Y2Rh3CuSi4 [P-4m2, tetragonal] | r2SCAN | cell volume per atom: 16.3 Å3/atom
Zr4MoNi [F-43m, cubic] | r2SCAN | cell volume per atom: 19.9 Å3/atom
strontium lutetium oxide [Pnma, orthorhombic] | r2SCAN | cell volume per atom: 13.9 Å3/atom
YSc2Mg5 [I4/mmm, tetragonal] | r2SCAN | cell volume per atom: 24.0 Å3/atom
hollandite-type KIr4O8 [I4/m, tetragonal] | r2SCAN | cell volume per atom: 12.2 Å3/atom [measured: volume = 12.23 Å³/atom (110 K, diffraction)]
Ni3GeS4 [C2] | r2SCAN | cell volume per atom: 17.1 Å3/atom
La2WO6 [Pbca, orthorhombic] | r2SCAN | cell volume per atom: 14.5 Å3/atom [measured: La2WO6 (Pmn21): volume = 15.04 Å³/atom (298 K, diffraction)]
Sc2H2Br3Cl [P3m1, trigonal] | r²SCAN+rVV10 | cell volume per atom: 18.6 Å3/atom
Cs3NaOs2O9 [P63/mmc, hexagonal] | r2SCAN | cell volume per atom: 17.1 Å3/atom
Ti3CrB4 [Pmmm, orthorhombic] | r2SCAN | cell volume per atom: 10.0 Å3/atom
Li2CeHgSe4 [P2/m, monoclinic] | r2SCAN | cell volume per atom: 23.2 Å3/atom
LiVMoO6 [Cm] | r2SCAN | cell volume per atom: 11.6 Å3/atom
Pd3Pt3Au2 [C2/m, monoclinic] | r2SCAN | cell volume per atom: 15.7 Å3/atom
AgCuHg2F8 [P-1] | r2SCAN | cell volume per atom: 13.8 Å3/atom
dicobalt phosphide [Pm, monoclinic] | r2SCAN | cell volume per atom: 10.6 Å3/atom [measured: Co2P (Pnma): volume = 10.92 Å³/atom (diffraction)]
PdCu6Ge [P-6m2, hexagonal] | r2SCAN | cell volume per atom: 12.3 Å3/atom
Ba2YbIrO6 [Fm-3m, cubic] | r2SCAN | cell volume per atom: 14.3 Å3/atom
Sr6AgGa [I4/mmm, tetragonal] | r2SCAN | cell volume per atom: 42.1 Å3/atom
Sr5Zn [P4/mmm, tetragonal] | r2SCAN | cell volume per atom: 46.5 Å3/atom
C12H19NO7 [P21, monoclinic] | r²SCAN+rVV10 | cell volume per atom: 8.1 Å3/atom
LaYO2 [R-3m, rhombohedral] | r2SCAN | cell volume per atom: 20.9 Å3/atom
Sr2Ag4Zn3Ga [P-4m2, tetragonal] | r2SCAN | cell volume per atom: 21.8 Å3/atom
PbSnF6 [R-3, rhombohedral] | r2SCAN | cell volume per atom: 17.3 Å3/atom
Ca3In [P63/mmc, hexagonal] | r2SCAN | cell volume per atom: 32.9 Å3/atom